AlCu (R-3m) by PBE → N(E) within ~0.2 eV of E_F 0.329 states/eV per atom, average v_F 9.242 10⁵ m/s
TaC (tantalum carbide) (P63/mmc), started as wurtzite by r2SCAN+rVV10 → V/N 13.0 Å³ per atom [experimental value: TaC (Fm-3m): volume = 11.04 Å³/atom (diffraction)]
Ta6Mo (C2/m), +1% uniaxial strain along [010] by PBEsol → V/N 17.3 Å³ per atom
WMo2N3 (P-3m1), -1.6% biaxial strain in the (0001) plane by PBEsol → V/N 9.6 Å³ per atom